Measurements on Sb2Se3 (Pnma) find a volume of 27.09 Å³/atom (diffraction). rev-vdW-DF2 gives antimonselite (antimony selenide) a volume of 27.6 Å³ per atom.
hybrid DFT (HSE06) gives MgGe₂Br₆ (Pa-3) a volume of 34.9 Å³ per atom.
r2SCAN+rVV10 gives Al₄As₂S₃ (Pca2₁) a volume of 22.4 Å³ per atom.
DFT (r2SCAN) predicts that Sc₄NbV₃Ir₈Sb₈ (C2) has a volume of 19.7 Å³ per atom.
DFT (r2SCAN) predicts that K2GeH2 (P21/m) has a volume of 23.7 Å³ per atom.
DFT-PBEsol predicts that Tl₂In₂GaPb₅ (P4/mmm) has a volume of 27.7 Å³ per atom.
r2SCAN+rVV10 gives Na₂PrAsSe₂S₂ (P2₁) a volume of 24.3 Å³ per atom.
DFT (r2SCAN) gives Ac₂ThSc₃Bi₄Sb₂ (C2/m) a volume of 32.1 Å³ per atom.
DFT-PBEsol predicts that Bi4In8Ga4O21 (Cm) has a volume of 14.1 Å³ per atom.
optB86b-vdW predicts that Sb2Te5 (R-3m) has a volume of 31.8 Å³ per atom.
r2SCAN+rVV10 predicts that CsRbCdSnTe₄ (I222) has a volume of 37.4 Å³ per atom.
When VO (Fm-3m) is measured, the volume is 8.74 Å³/atom (diffraction). r2SCAN+U predicts that VO (vanadium monoxide) (Cmcm) has a volume of 10.0 Å³ per atom.